1. rock-salt BaS (space group Fm-3m): DFT (r2SCAN) volume 33.1 Å^3/atom; vs expt.: volume = 32.58 Å³/atom (diffraction)
2. C2GaSc2 (space group No. 139): r2SCAN+rVV10 volume 13.6 Å^3/atom
3. cesium hexafluoronickelate(IV) (space group No. 225): DFT-PBEsol volume 19.2 Å^3/atom
4. sinoite (disilicon dinitride oxide), at 4 gigapascals: DFT (LDA) volume 11.3 Å^3/atom; vs expt.: Si2N2O (Cmc21) at ambient pressure: volume = 11.81 Å³/atom (diffraction)
5. zinc-blende gallium antimonide (space group No. 216), (110) biaxial strain, ε = -1%: DFT-PBEsol volume 28.1 Å^3/atom
6. calcium cyanamide (space group No. 166), (0001) biaxial strain, ε = +0.8%: DFT (r2SCAN) volume 14.7 Å^3/atom; vs expt.: unstrained CaCN2 (R-3m): volume = 14.54 Å³/atom (diffraction)
7. germanium monosulfide (space group No. 187): DFT (LDA) volume 19.1 Å^3/atom; vs expt.: GeS (Pnma): volume = 20.48 Å³/atom (diffraction)
8. rock-salt BaSe (space group Fm-3m), -1% uniaxial strain along [111]: LDA+SOC volume 34.0 Å^3/atom; vs expt.: unstrained BaSe (Fm-3m): volume = 35.94 Å³/atom (diffraction)
9. B1 lutetium monosulfide: PBEsol+D3(BJ) volume 18.1 Å^3/atom; vs expt.: volume = 18.85 Å³/atom (diffraction)
10. HfSnO4 (space group I41/amd): DFT-PBEsol volume 12.8 Å^3/atom
11. dimolybdenum nitride (space group No. 136): DFT-PBEsol volume 12.2 Å^3/atom; vs expt.: Mo2N (I41/amd): volume = 11.76 Å³/atom (diffraction)
12. copper (space group No. 225), (001) biaxial strain, ε = -0.75%: DFT-PBEsol volume 11.2 Å^3/atom; vs expt.: unstrained Cu (Fm-3m): volume = 11.81 Å³/atom (diffraction)
13. rock-salt ZrN (space group Fm-3m): DFT-PBEsol volume 11.8 Å^3/atom; vs expt.: volume = 11.99 Å³/atom (diffraction)
14. 2H-SiC (space group P63mc), +0.8% biaxial strain in the (0001) plane: GFN1-xTB (tight binding) volume 11.5 Å^3/atom; vs expt.: unstrained SiC (P63mc): volume = 10.34 Å³/atom (diffraction)
15. tetragonal yttrium dicarbide: MACE-MPA-0 (machine-learned potential) volume 14.0 Å^3/atom; vs expt.: volume = 13.95 Å³/atom (diffraction)
16. diplatinum silicide (space group No. 139), (001) biaxial strain, ε = -1.5%: DFT (r2SCAN) volume 15.2 Å^3/atom; vs expt.: unstrained Pt2Si (I4/mmm): volume = 15.49 Å³/atom (diffraction)
17. L12 scandium trialuminide, (110) biaxial strain, ε = -1.5%: PET-OMAD-S (machine-learned potential) volume 16.5 Å^3/atom
18. zinc-blende aluminum phosphide, (110) biaxial strain, ε = +0.8%: PET-OMAD-S (machine-learned potential) volume 20.7 Å^3/atom
19. CuRuTa2 (space group No. 139): DFT-PBEsol volume 15.0 Å^3/atom
20. ceria (cerium dioxide) (space group No. 225), at 10 gigapascals: DFT-PBEsol volume 12.5 Å^3/atom; vs expt.: CeO2 (Fm-3m) at ambient pressure: volume = 13.20 Å³/atom (diffraction)
21. wurtzite CuCl (space group P63mc): PBE+D3(BJ) volume 19.1 Å^3/atom; vs expt.: volume = 21.25 Å³/atom (diffraction)
22. In2AlNAs2 (space group I-4m2): DFT (r2SCAN) volume 21.8 Å^3/atom
23. zinc-blende ZnSe (space group F-43m): DFT-PBEsol volume 22.4 Å^3/atom; vs expt.: volume = 22.55 Å³/atom (diffraction)
24. perovskite KMgF3 (space group Pm-3m), +2.4% biaxial strain in the (001) plane: r2SCAN+rVV10 volume 12.8 Å^3/atom; vs expt.: unstrained KMgF3 (Pm-3m): volume = 12.67 Å³/atom (diffraction)
25. ZrGeC2 (space group P3m1): AM05 volume 14.1 Å^3/atom
26. AuCu3-type MgPd3: DFT-PBEsol volume 14.9 Å^3/atom
27. IrRu (space group No. 187): PET-OMAD-S (machine-learned potential) volume 13.7 Å^3/atom
28. rutile zinc fluoride (space group No. 136): PET-OMAD-S (machine-learned potential) volume 11.6 Å^3/atom; vs expt.: volume = 11.55 Å³/atom (diffraction)
29. ordered SnSb0.25As0.75 (space group No. 221): PET-OMAD-S (machine-learned potential) volume 24.6 Å^3/atom
30. hexagonal palladium monotelluride, (0001) biaxial strain, ε = +0.75%: PET-MAD-S 1.6 (machine-learned potential) volume 22.0 Å^3/atom; vs expt.: unstrained PdTe (P63/mmc): volume = 21.17 Å³/atom (diffraction)
31. B2AlNP2 (space group Imm2): DFT-PBEsol volume 11.5 Å^3/atom
32. Te2TlY (space group No. 166): WC volume 33.3 Å^3/atom